Computed values

## Pt3TeSe5 [Cm], -0.8% biaxial strain in the (010) plane
optB88-vdW results
density of states within about 0.2 eV of the Fermi level: 0.260 states/eV per atom

## PbGeMo2Te6 [R3], +3% biaxial strain in the (0001) plane, other dimensions held
rev-vdW-DF2 results
calculated band gap: 0.0 eV

## C1b MnPtSn
DFT-PBE results
remark: without LO-TO splitting
highest zone-center phonon: 165 cm-1

## Cr2PAs [Pmn2_1], +1% uniaxial strain along [010]
MACE-MPA-0 (machine-learned potential) results
volume: 13 Å³/atom

## GeSb2S4 [R3m], +3% uniaxial strain along [11-20]
rev-vdW-DF2 results
energy relative to the unstrained cell: 4.055 meV/atom
uniaxial stress, positive in tension: 1.913 GPa

## GeBi3InTe7 [P3m1], at 1 GPa
HSE06@PBE results
calculated band gap: 0.4 eV

## GaAl2Sb2As [Imm2], +1% biaxial strain in the (001) plane
HSE06@PBE results
calculated band gap: 1.1 eV

## MoRu [P-6m2], +2.4% biaxial strain in the (0001) plane
DFT (LDA) results
volume: 15 Å³/atom

## InBSb2 [P3m1]
DFT-PBEsol results
remark: without LO-TO splitting
highest zone-center phonon: 512 cm-1

## In2Ga3P5 [R3m], at 2 GPa
DFT-PBEsol results
lowest optical phonon at the zone centre (negative if imaginary): 41.08 cm⁻¹

## NaRb3H4 [C2]
DFT-PBE results
volume: 24 Å³/atom

## SnSiO4 [P21], +1.6% biaxial strain in the (100) plane
DFT-PBE results
calculated band gap: 2.8 eV

## Cd2Hg2S3Se [P3m1], -2% biaxial strain in the (10-10) plane
Stillinger-Weber (force field) results
remark: without LO-TO splitting
highest zone-center phonon: 376 cm-1

## ZnCd3S4 [P-43m]
PET-OMat-S (machine-learned potential) results
volume: 25 Å³/atom

## Be2Y2MnO7 [P-42_1m]
PBE+U results
largest spin moment on one atom: 2.980 μB

## Mg2Zn3O5 [Cm]
DFT-PBE results
electron effective mass: 0.26 m_e

## willemite-II trisilicon tetranitride
DFT-r2SCAN results
remark: without LO-TO splitting
highest zone-center phonon: 945 cm-1
experimental value: Si3N4 (P63/m): highest zone-centre phonon = 1047 cm⁻¹ (Raman)

## Ba2ZrSnO6 [Fm-3m]
mBJ results
calculated smallest direct gap: 5.017 eV
experimental value: BaZr0.5Sn0.5O3 (alloy, Pm-3m): band gap = 4.2 eV (UV-vis diffuse reflectance at room temperature)

## Os6Al2C [P4/mmm]
DFT-PBE results
formation energy: 0.2 eV/atom

## IrNi3Si4 [Pmc2_1]
DFT-PBE results
density: 7.742 g/cm³
mean distance to the nearest neighbour: 2.317 Å
lattice constant a: 3.385 Å
lattice constant b: 11.61 Å
lattice constant c: 5.249 Å
mean distance from the Ir site to its 10 nearest neighbours: 2.569 Å

## ThRu2 [Fd-3m], +2% biaxial strain in the (001) plane, other dimensions held
AM05 results
calculated band gap: 0.0 eV
experimental value: unstrained ThRu2 (Fd-3m): band gap = 0 eV (a metal, no gap)

## Hg5SSe3Te [Imm2]
Stillinger-Weber (force field) results
bulk modulus: 51 GPa

## HfSiC2 [P-4m2]
DFT-PBE results
remark: without LO-TO splitting
highest zone-center phonon: 735 cm-1

## Pb3ZrTi2O9 [Pm]
DFT-PBEsol results
remark: without LO-TO splitting
highest zone-center phonon: 809 cm-1

## elemental sulfur [P3_221]
DFT-PBEsol results
remark: doubtful
lattice constant a: 4.436 Å

## Pb8S2Se3Te3 [Pmm2], +2% uniaxial strain along [001]
HSE06@PBE results
calculated smallest direct gap: 1.017 eV

## chalcopyrite CuInSe2 [I-42d], +1.5% biaxial strain in the (001) plane
PET-OMat-S+D3(BJ) (machine-learned potential) results
remark: without LO-TO splitting
highest zone-center phonon: 207 cm-1
experimental value: unstrained CuInSe2 (I-42d): highest zone-centre phonon = 212 cm⁻¹ (unpolarised far-infrared reflectivity)

## In4PAsSb2 [P3m1], -1.5% biaxial strain in the (0001) plane
MACE-MPA-0+D3(BJ) (machine-learned potential) results
energy relative to the unstrained cell: 4.258 meV/atom
mean in-plane stress, positive in tension: -1.493 GPa

## Co3PtSi4 [R3]
r2SCAN+rVV10 results
formation energy: -0.4 eV/atom

## zinc-blende gallium monoarsenide [F-43m]
DFT-PBE results
calculated smallest direct gap: 0.153 eV
experimental value: band gap = 1.43 eV (zincblende)

## CoMn2SnO6 [R3]
r2SCAN+rVV10 results
calculated band gap: 0.0 eV

## manganous sulfide [P6_3/mmc], +1.12% shear strain between [1-100] and [0001]
DFT-PBEsol results
magnetic moment: 0.0 μB/atom